When K2NiF4-type Sr2TiO4 (at 15 GPa) is calculated with PBEsol (remark: without LO-TO splitting), the highest zone-center phonon frequency is 663 cm-1. In the lab, Sr2TiO4 (I4/mmm) at ambient pressure shows a highest zone-centre phonon of 578 cm⁻¹ (powder, Raman).
We ran PET-MAD-S 1.6 (machine-learned potential) on Lu4In4AlGaN10 (space group Pm) (remark: without LO-TO splitting) and found that its highest zone-center phonon frequency is 622 cm-1.